{"compound": "tetragonal thallium palladium iodide (Tl4PdI6)", "space_group": "#128", "method": "HSE06, on the structure from r²SCAN+rVV10, of the electrons alone, at long wavelengths", "birefringence Δn calculated with HSE06": 0.224, "index of refraction calculated with HSE06": 2.515}
{"compound": "Sr2ZrTi(BO3)4", "space_group": "P-1", "method": "HSE06, on the structure from r²SCAN, of the electrons alone, at long wavelengths", "birefringence Δn calculated with HSE06": 0.165, "index of refraction calculated with HSE06": 1.809}
{"compound": "orthorhombic BiNbO2(SeO3)2", "space_group": "#39", "method": "HSE06, on the structure from r²SCAN+rVV10, of the electrons alone, at long wavelengths", "birefringence Δn calculated with HSE06": 0.223, "index of refraction calculated with HSE06": 2.100}
{"compound": "monoclinic TeSeO4", "space_group": "#9", "method": "HSE06, on the structure from r²SCAN+rVV10, of the electrons alone, at long wavelengths", "birefringence Δn calculated with HSE06": 0.364, "index of refraction calculated with HSE06": 2.056}
{"compound": "2H-MoSe2", "method": "HSE06, on the structure from r²SCAN+D4, of the electrons alone, at long wavelengths", "birefringence Δn calculated with HSE06": 1.441, "index of refraction calculated with HSE06": 3.527, "observed": "size of the birefringence 1.44 (layered, uniaxial, at 1550 nm, optically negative, spectroscopic ellipsometry), refractive index 4.8 (2H, at 630 nm, Kramers-Kronig reflectivity)"}
{"compound": "irarsite (IrAsS)", "space_group": "#198", "method": "HSE06, on the structure from r²SCAN+rVV10, of the electrons alone, at long wavelengths", "birefringence Δn calculated with HSE06": 0.000, "index of refraction calculated with HSE06": 3.540}
{"compound": "triclinic SrHgB2O5", "space_group": "#2", "method": "HSE06, on the structure from r²SCAN, of the electrons alone, at long wavelengths", "birefringence Δn calculated with HSE06": 0.197, "index of refraction calculated with HSE06": 1.716}
{"compound": "rhombohedral platinum sulfide (PtS2)", "space_group": "#166", "method": "HSE06, on the structure from r²SCAN+D4, of the electrons alone, at long wavelengths", "birefringence Δn calculated with HSE06": 1.287, "index of refraction calculated with HSE06": 3.193}